DFT results

According to r2SCAN, WPt2Si3 (Pmc21) has a volumetric mass density of 12.34 g/cm3, a ⟨dNN⟩ of 2.439 Å, a lattice constant a of 3.499 Å, a length of lattice vector b of 9.195 Å, a length of lattice vector c of 5.505 Å and a ⟨dNN⟩ (W site, 10-fold coordination) of 2.671 Å.
At the HSE06@PBE level, W3MoSe8 (Pmm2) (+1.6% uniaxial strain along [100]) shows a calculated energy band gap of 1.33 eV.
At the LDA level, NbVC2 (R-3m) shows a calculated energy band gap of 0.00 eV.
At the PET-MAD-S 1.6 (machine-learned potential) level, Ta3SbO10 (P4mm) (at 3 GPa) shows a volume per atom of 18.1 Å^3/atom.
At the LDA level, NaMnVF6 (P42nm) ((001) biaxial strain, ε = +0.5%) shows an electronic density of states near the Fermi level (within about 0.4 eV) of 0.459 states/eV per atom, a spin polarization ratio near the Fermi energy of 100 % and a maximum spin magnetic moment on a single atom of 4.106 μB.
According to PBEsol, Zr2NbCN2 (Imm2) has an electronic density of states near the Fermi level (within about 0.2 eV) of 0.330 states/eV per atom.
According to PBEsol, a 2D form of GeSc2Se2Te2 has an E_f of -1.08 eV/atom.
According to PBEsol, gamma-LiV2O5 has an E_f of -2.43 eV/atom.
According to optB88-vdW, K3As (Fm-3m) (remark: without LO-TO splitting) has an ω_max(Γ) of 127 cm⁻¹.
According to Stillinger-Weber (force field), CdHgZn2Te4 (I-4) (+0.75% [110] uniaxial strain) has an energy relative to the unstrained structure of 0.252 meV per atom and a uniaxial tensile stress (negative in compression) of 0.363 GPa.
Experiment gives HfSiO4 (hafnon (zircon structure), I41/amd) a formation enthalpy of -2050.6 kJ/mol, or -3.5422 eV/atom (298 K, drop solution calorimetry). At the PBEsol level, hafnium orthosilicate (HfSiO4) (P21) shows an E_f of -3.12 eV/atom.
According to PBE, HfReS2Se2 (P3m1) (keeping the MoReS2Se2 lattice) has a calculated energy band gap of 0.00 eV.
According to PBE+D3(BJ), PbZnTe2 (P-6m2) (external pressure of 1 GPa) has a lattice constant a of 4.271 Å, a length of lattice vector c of 17.36 Å, a volumetric mass density of 6.389 g/cm3, a ⟨dNN⟩ of 2.774 Å, a distance from tellurium to the closest atom in its first coordination shell of 2.554 Å and a longest Te bond length in the first coordination shell of 2.993 Å.
At the r2SCAN+rVV10 level, HfZr2O6 (C2) shows an electron effective mass of 0.62 m_0.
According to PBE+D3(BJ), HfZrNbS6 (P3m1) has a lattice constant a of 3.520 Å, a length of lattice vector c of 17.17 Å, a volumetric mass density of 5.002 g/cm3 and a ⟨dNN⟩ of 2.520 Å.
According to PBE, YPb2Ge2 (P-3m1) has an electronic density of states near the Fermi level (within about 0.2 eV) of 0.349 states/eV per atom, an intraband plasma frequency ωp (isotropic average) of 4.007 eV, an intraband plasma frequency ωp (E ∥ ab) of 3.975 eV, an unscreened plasma frequency along c of 4.072 eV, an orientation-averaged ρλ product of 22.12 10⁻¹⁶ Ω m² and a basal-plane ρλ of 22.31 10⁻¹⁶ Ω m².
As measured, GaAs (F-43m) at ambient pressure has a highest zone-centre phonon of 269 cm⁻¹ (far-infrared ellipsometry). According to rVV10, GaAs (I4mm) (at 1.5 GPa) (remark: without LO-TO splitting) has an ω_max(Γ) of 216 cm⁻¹.
According to r2SCAN, GaB5N4As2 (P3m1) (external pressure of 8 GPa) (remark: doubtful) has an electronic density of states near the Fermi level (within about 0.4 eV) of 0.100 states/eV per atom.
According to PBEsol, cubic zirconium(II) hydride has an electronic density of states near the Fermi level (within about 0.2 eV) of 0.469 states/eV per atom and a Fermi velocity averaged over the Fermi surface of 2.560 10⁵ m/s.
According to WC, NiPtCu6 (Fm-3m) has a total DOS at the Fermi energy of 0.517 states/eV per atom.
Measurements on ZnP2 (P21/c) find a band gap of 1.6 eV (beta, monoclinic, exciton optical spectroscopy). According to PBE+D3, beta-zinc diphosphide has a calculated energy band gap of 0.77 eV.
According to PBE, LaCo3Ni2In (P63/mmc) has a net magnetization of 0.61 μB per atom.
At the r2SCAN+rVV10 level, NaVPO5 (C2/c) (spins ferromagnetic) (remark: doubtful: it includes the strain energy of another functional's geometry) shows an E_f of -2.63 eV/atom.
According to r2SCAN, Pb2SnTiO6 (P4mm) has a hole effective mass (harmonic mean over directions) of 0.657 m_0.